{"formula": "TaAsI", "sg": "P-6m2, no. 187", "case": "at the lattice parameters of TaPI", "xc": "PBE+D3(BJ)", "computed band gap [eV]": 0.00}
{"formula": "ordered AlAs0.5P0.5", "sg": "P3m1, no. 156", "case": "ε_biax = +3% in the (10-10) plane", "xc": "PBE+D3", "computed smallest direct gap [eV]": 1.645}
{"formula": "Mg2CdGeO4", "sg": "P4mm", "xc": "LDA", "remark": "doubtful: it includes the strain energy of another functional's geometry", "formation energy [eV/atom]": -1.64}
{"formula": "Ba2ZrSnO6", "sg": "P4/mmm, no. 123", "xc": "PBE", "remark": "without LO-TO splitting", "highest zone-center phonon [cm-1]": 711}
{"formula": "ZrPtS4", "sg": "P2/m, no. 10", "xc": "LDA", "electron effective mass [m_e]": 0.43}
{"formula": "MnFe2Pd4Ni5", "sg": "Pmm2", "case": "-2% biaxial strain in the (001) plane", "xc": "r2SCAN", "density of states within about 0.4 eV of the Fermi level [states/eV per atom]": 0.549, "spin polarisation near the Fermi level [%]": -49.11, "largest spin moment on one atom [μB]": 3.716}
{"formula": "YMnC", "sg": "P4/nmm, no. 129", "xc": "PBEsol", "lowest optical phonon at the zone centre (negative if imaginary) [cm⁻¹]": 99.91}
{"formula": "ordered TiSi0.5Ge0.5", "sg": "C2/m, no. 12", "case": "ε_biax = -1% in the (001) plane", "xc": "PBE", "density of states within about 0.2 eV of the Fermi level [states/eV per atom]": 0.584, "energy relative to the unstrained cell [meV/atom]": 1.968, "mean in-plane stress, positive in tension [GPa]": -1.968}
{"formula": "ordered W0.5Mo0.5Te2", "case": "free-standing 2D crystal, isotropic in-plane strain of +1.5%", "xc": "PBEsol", "density of states within about 0.2 eV of the Fermi level [states/eV per atom]": 0.180, "energy relative to the unstrained cell [meV/atom]": 5.925, "mean in-plane stress, positive in tension [N/m]": 1.856}
{"formula": "VNbC", "sg": "P3m1, no. 156", "xc": "PBEsol", "density of states within about 0.2 eV of the Fermi level [states/eV per atom]": 0.597, "mean Fermi velocity [10⁵ m/s]": 2.356, "Drude plasma energy (mean over directions) [eV]": 2.799, "Drude plasma energy (in the basal plane) [eV]": 2.751, "resistivity times mean free path, ρλ (mean over directions) [10⁻¹⁶ Ω m²]": 18.72, "resistivity times mean free path, ρλ (in the basal plane) [10⁻¹⁶ Ω m²]": 19.00}
{"formula": "TaNb6C7", "sg": "R-3m, no. 166", "xc": "vdW-DF-C09", "density of states within about 0.4 eV of the Fermi level [states/eV per atom]": 0.371}
{"formula": "2H-WSe2", "case": "ε_biax = +3% in the (0001) plane", "observed": "unstrained WSe2 (P63/mmc): highest zone-centre phonon 310 cm⁻¹ (resonant Raman scattering)", "xc": "PBE+D3(BJ)", "remark": "without LO-TO splitting", "highest zone-center phonon [cm-1]": 297}
{"formula": "ordered TiVSi1.5Ge0.5", "sg": "Pmmm, no. 47", "xc": "r2SCAN", "density of states within about 0.2 eV of the Fermi level [states/eV per atom]": 0.584}
{"formula": "HfSn2GeO8", "sg": "Imm2, no. 44", "xc": "PBEsol", "hole mass (harmonic mean over directions) [m_e]": 1.572}
{"formula": "FeB4", "sg": "Pnnm", "case": "-2.4% biaxial strain in the (100) plane, other dimensions held", "xc": "PET-MAD-S 1.6 (machine-learned potential)", "energy relative to the unstrained cell [meV/atom]": 17.89, "mean in-plane stress, positive in tension [GPa]": -17.86}
{"formula": "Cr3FeO6", "sg": "R3, no. 146", "case": "ε_biax = -3% in the (0001) plane", "xc": "PBEsol+U", "largest spin moment on one atom [μB]": 3.800}
{"formula": "kesterite Ag2ZnSiSe4", "case": "+1% strain applied along the [100] axis", "xc": "PBE", "volume [Å³/atom]": 24.9}
{"formula": "Hf3GeO8", "sg": "Pmmm", "xc": "SevenNet-0 (machine-learned potential)", "formation energy [eV/atom]": -3.04}
{"formula": "wurtzite InAs", "sg": "P63mc", "case": "-1% biaxial strain in the (11-20) plane", "xc": "PET-OMat-S (machine-learned potential)", "lowest optical phonon at the zone centre (negative if imaginary) [cm⁻¹]": 38.93}
{"formula": "simple cubic Sn", "observed": "Sn (I41/amd): volume 27.05 Å³/atom (diffraction)", "xc": "r2SCAN", "volume [Å³/atom]": 28.5}
{"formula": "NbTaCSi", "sg": "R3m, no. 160", "xc": "MACE-MPA-0 (machine-learned potential)", "elastic constant C44 [GPa]": 40.49, "Poisson's ratio (Hill average)": 0.365, "longitudinal speed of sound in a polycrystal [km/s]": 5.194, "transverse speed of sound in a polycrystal [km/s]": 2.397, "elastic Debye temperature [K]": 331.5}
{"formula": "Hf3WO8", "sg": "Pmmm", "case": "+3% biaxial strain in the (001) plane", "xc": "WC", "remark": "doubtful: the average over energy may be far from the value at the Fermi level itself, and can even change the other way", "density of states within about 0.4 eV of the Fermi level [states/eV per atom]": 0.416}
{"formula": "MnN", "sg": "I-4m2", "case": "+1.5% biaxial strain in the (001) plane", "observed": "unstrained MnN (theta-MnN, tetragonally distorted NaCl type, I4/mmm): ordered moment 3.3 μB (for Mn, 300 K, neutron powder diffraction)", "xc": "PBE", "density of states within about 0.4 eV of the Fermi level [states/eV per atom]": 0.868, "largest spin moment on one atom [μB]": 1.668, "energy relative to the unstrained cell [meV/atom]": 1.882, "mean in-plane stress, positive in tension [GPa]": 2.310}
{"formula": "Rb3FeO3", "sg": "C2/m, no. 12", "xc": "r2SCAN", "largest spin moment on one atom [μB]": 3.890}
{"formula": "LaTiO2Te", "sg": "P4/mmm", "xc": "SevenNet-0 (machine-learned potential)", "elastic constant C11 [GPa]": 231.0, "elastic constant C12 [GPa]": 194.7, "elastic constant C13 [GPa]": 25.46, "elastic constant C33 [GPa]": 194.6, "elastic constant C44 [GPa]": -6.19}
{"formula": "VO2", "sg": "Fm-3m", "observed": "VO2 (P21/c): density 4.65 g/cm³", "xc": "LDA", "lattice constant a [Å]": 4.654, "density [g/cm³]": 5.466, "mean distance to the nearest neighbour [Å]": 2.015}
{"formula": "MgSe2", "sg": "P63/mmc, no. 194", "xc": "r2SCAN", "computed band gap [eV]": 0.22}
{"formula": "ordered InSe0.5S0.5", "sg": "P-3m1, no. 164", "xc": "PBEsol+D3(BJ)", "hole mass (harmonic mean over directions) [m_e]": 0.168}
{"formula": "W3Mo2", "sg": "C2/m", "xc": "PBE", "computed band gap [eV]": 0.00}
{"formula": "Ta4TiN5", "sg": "P-6m2, no. 187", "xc": "r2SCAN", "formation energy [eV/atom]": -1.41}
{"formula": "LiCuSb", "sg": "P63mc, no. 186", "xc": "PBEsol", "lowest optical phonon at the zone centre (negative if imaginary) [cm⁻¹]": 47.61}
{"formula": "cristobalite-type BPO4", "sg": "I-4", "case": "-0.5% uniaxial strain along [110]", "xc": "RPBE", "remark": "doubtful", "hole mass (harmonic mean over directions) [m_e]": 3.873}